With BEEF-vdW, we obtain for tetragonal Ga₄Mg₄NP₃ in I4mm, #107 an atomic volume of 18.5 Å³/atom.
Calculations on tetragonal CdN₂Si in I4̄2d, #122 (at 8 GPa) with PET-OMAD-S+D3(BJ) (machine-learned potential) yield an atomic volume of 11.1 Å³/atom.
With N12, we obtain for monoclinic Co₂Fe₃ in C2/m, #12 an atomic volume of 11.0 Å³/atom.
With LDA, we obtain for cubic PdPtSb in F4̄3m, #216 an atomic volume of 19.2 Å³/atom.
Calculations on rhombohedral Cu₄Ni₂Sb₃Sn₃ in R32, #155 (+3% biaxial strain in the (11-20) plane) with HSE06 yield an atomic volume of 18.8 Å³/atom.
Calculations on trigonal AlAs₂Ga₅P₄ in P3m1, #156 (-2% uniaxial strain along [11-20]) with LDA yield an atomic volume of 20.5 Å³/atom.
Calculations on 2H-VTe2 in P63/mmc with r2SCAN+rVV10 yield an atomic volume of 25.9 Å³/atom. As measured, VTe2 (C2/m) has a volume of 24.47 Å³/atom (diffraction).
Calculations on tetragonal ordered Ga₀.₅Al₀.₅P in I4̄2d, #122 with mBEEF yield an atomic volume of 20.4 Å³/atom.
With OFR2, we obtain for InCdSb in P63mc an atomic volume of 27.0 Å³/atom.
With r²SCAN, we obtain for BaMgN4 in C2 an atomic volume of 15.4 Å³/atom.
Calculations on TaWMo2Si8 in Pmmm with HSEsol yield an atomic volume of 13.4 Å³/atom.
With GGA-PBEsol, we obtain for orthorhombic Cs₂I₂KNaO in Immm, #71 an atomic volume of 36.6 Å³/atom.